First-principles data

Task: estimate the vdW-DF3-opt2 result for NiAu2Si (space group #139) (remark: without LO-TO splitting).
Answer: ω_max(Γ) 198 cm-1

Task: estimate the r2SCAN meta-GGA result for Co2Pt2IrAl (space group #99) (remark: without LO-TO splitting).
Answer: ω_max(Γ) 322 cm-1

Task: estimate the r2SCAN meta-GGA result for MgCoGe (space group P4/nmm) (+1.5% biaxial strain in the (001) plane, other dimensions held) (remark: without LO-TO splitting).
Answer: ω_max(Γ) 283 cm-1

Task: estimate the DFT (PBEsol) result for NbVPt8 (space group #65) (remark: without LO-TO splitting).
Answer: ω_max(Γ) 261 cm-1

Task: estimate the r2SCAN meta-GGA result for Na3Ba2CaP2Sb (space group #38) (remark: without LO-TO splitting).
Answer: ω_max(Γ) 221 cm-1

Task: estimate the HSE06 hybrid DFT result for Ca2Ag3 (space group #164) (remark: without LO-TO splitting).
Answer: ω_max(Γ) 182 cm-1

Task: estimate the HSE06 hybrid DFT result for TiPdAu (space group #107) ((110) biaxial strain, ε = -1%) (remark: without LO-TO splitting).
Answer: ω_max(Γ) 225 cm-1

Q: What does HSE06 hybrid DFT give for Zr3Al3Si2C4 (space group #164) (remark: without LO-TO splitting)?
A: The ω_max(Γ) is 687 cm-1.

Q: What does HSE06 hybrid DFT give for LaIrZn (space group #187) (remark: without LO-TO splitting)?
A: The ω_max(Γ) is 212 cm-1.

Task: estimate the Tersoff (force field) result for wurtzite SiGe (space group #186) (at 2 GPa) (remark: without LO-TO splitting).
Answer: ω_max(Γ) 459 cm-1
In experiments on Si0.5Ge0.5 (diamond-type random alloy, Fd-3m), the highest zone-centre phonon is 490 cm⁻¹ (film, 300 K, Raman scattering).

Task: estimate the r2SCAN+D3(BJ)-ATM result for RbMgP3O6 (space group #146) (remark: without LO-TO splitting).
Answer: ω_max(Γ) 1090 cm-1

Task: estimate the DFT (PBEsol) result for TaC (space group Cmcm) (on the lattice of TaB) (remark: without LO-TO splitting).
Answer: ω_max(Γ) 571 cm-1